First-principles data

With DFT (PBEsol), we obtain for the (101) surface of Zr2Fe [I4/mcm] (8.3 Å film) a WF of 3.76 eV.
Calculations on the (010) surface of HfTiSi2 [P21/m] (5.5 Å film) with DFT (PBEsol) yield a WF of 4.04 eV.
With DFT (PBEsol), we obtain for a (001) slab of PtSn4 [Ccce] (9.6 Å film) a WF of 4.42 eV. Experiment gives PtSn4 (orthorhombic PtSn4, Ccce) a work function of 4.7 eV (film, (010) face, photoemission secondary electron cut-off).
Calculations on a (10-10) slab of PdNi [R-3m] (6.2 Å film) with DFT (PBE) yield a WF of 4.88 eV.
Calculations on the (100) surface of CaMnFeP2 [I-4m2] (7.6 Å film) with DFT (PBE) (remark: doubtful) yield a WF of 3.66 eV.
With DFT (PBEsol), we obtain for a (100) slab of Sc3CoC4 [Immm] (5.1 Å film) a WF of 3.92 eV.
With DFT (PBEsol), we obtain for a (001) slab of FeB-type MnB [Pnma] (4.1 Å film) (remark: doubtful) a WF of 4.98 eV.
With WC, we obtain for a (001) slab of Pt3Pd2 [C2/m] (13.1 Å film) a WF of 4.88 eV.
Calculations on a (11-20) slab of B82-Zr2Al (7.3 Å film) with DFT (PBEsol) yield a WF of 4.22 eV.
With DFT (PBE), we obtain for a (001) slab of orthorhombic TiNiSi [Pnma] (7.0 Å film) a WF of 3.93 eV.
With DFT (PBEsol), we obtain for a (111) slab of LaIn3 [Pm-3m] (8.1 Å film) a WF of 3.58 eV.
With DFT (PBEsol), we obtain for a (100) slab of Ir2NiSi6 [I4/mmm] (7.9 Å film) a WF of 4.94 eV.
With DFT (PBE), we obtain for a (11-20) slab of Ba2PtAuAs2 [P-6m2] (8.9 Å film) a WF of 3.37 eV.
Calculations on a (001) slab of B20 NiSi [P213] (8.9 Å film) with DFT (PBE) yield a WF of 4.72 eV. In experiments on NiSi (Pnma), the work function is 4.84 eV.
With DFT (PBE), we obtain for a sheet of TaS2 a WF of 5.09 eV.
With HSE03, we obtain for the (11-20) surface of VSe [P63/mmc] (5.5 Å film) (remark: not the ground state; doubtful: this k-mesh is coarse for a metal) a WF of 4.39 eV.